Computed values

crystal & symmetry & system & method & remark & top zone-centre optical mode [cm-1] & experiment \\
\hline
Ba2N2Br & C2/c & -2.4% uniaxial strain along [100], other dimensions held & DFT-PBEsol & without LO-TO splitting & 1318 & - \\
2H-CSi & - & (11-20) biaxial strain, ε = -0.75% & DFT-PBEsol & without LO-TO splitting & 842 & unstrained CSi (3-layer polytype, F-43m): highest zone-centre phonon = 795 cm⁻¹ (Raman) \\
Sr2PbO4-type Cd₂O₄Sn & - & ε_[001] = +2.25%, uniaxial & DFT-r2SCAN & without LO-TO splitting & 606 & - \\
Mo₅Ta & No. 65 & - & DFT-r2SCAN & without LO-TO splitting & 276 & - \\
HgAs2 & Fmmm & - & DFT-PBEsol & without LO-TO splitting & 230 & - \\
MgPt₃ & No. 65 & - & DFT-HSE06 & without LO-TO splitting & 273 & - \\
AlCl₆Cs₂Rb & No. 225 & - & DFT-r2SCAN & without LO-TO splitting & 340 & - \\
alpha-N & No. 205 & P = 3 GPa & vdW-DF3-opt1 & without LO-TO splitting & 2343 & N2 (Pa-3) at ambient pressure: highest zone-centre phonon = 2328 cm⁻¹ (Raman) \\